Simulation summary

We ran HSE06 hybrid DFT on Cs₂LaBiS₄ (P2/m) (constrained to the Cs₂LaBiSe₄ lattice) and found that its theoretical band gap is 2.38 eV.

When V3C (Cmcm) is calculated with HSE06 hybrid DFT, the theoretical band gap is 0.00 eV.

Experimentally, unstrained BiFeO3 (rhombohedrally distorted perovskite, R3c) has an ordered moment of 4.11 μB (single crystal, for Fe). When rhombohedral bismuth ferrite (-0.5% uniaxial strain parallel to [0001]) is calculated with mBJ, the largest spin moment on one atom is 4.002 μB.

When HfMoZrCN₂ (Cmcm) is calculated with GGA-PBEsol, the energy of formation is -1.08 eV per atom.

We ran GGA-PBEsol on Na₂ScCl₅ (P4/mmm) (remark: doubtful) and found that its hole mass (harmonic mean over directions) is 1.351 m_e.

When AgAl₃As₂Se₂ (P4̄m2) is calculated with GGA-PBEsol, the energy of formation is -0.49 eV per atom.

When Mg2Al2S2Se3 (P-3m1) is calculated with PET-OMat-S+D3(BJ) (machine-learned potential), the elastic constant C44 is 13.48 GPa and the Poisson's ratio (Hill average) is 0.264.

We ran rev-vdW-DF2 on AlPSiSe (P3m1) and found that its theoretical band gap is 0.75 eV.